First-principles data

Within DFT (PBE), cupric oxide (P4₂/mmc) (biaxial ε_∥ = +3%, (001) plane) is found to have a volume of 12 Å³ per atom. In experiments on unstrained CuO (C2/c), the volume is 9.85 Å³/atom (diffraction).
Within DFT (PBEsol), LiRuIn₂ (Fm3̄m) (biaxial ε_∥ = +3%, (110) plane) is found to have a lowest optical phonon at the zone centre (negative if imaginary) of 117.1 cm⁻¹.
MgSnS3 (P1) was studied in HSE06 hybrid DFT, where its calculated smallest direct gap equals 1.872 eV.
SiP (C2/m) was studied in rVV10, where its density equals 2.342 g/cm³, its mean distance to the nearest neighbour equals 2.294 Å, its lattice constant a equals 15.74 Å, its lattice constant b equals 3.568 Å, its lattice constant c equals 9.315 Å and its β of the conventional cell equals 106.0 °. When SiP (Cmc21) is measured, the density is 2.4 g/cm³ (powder).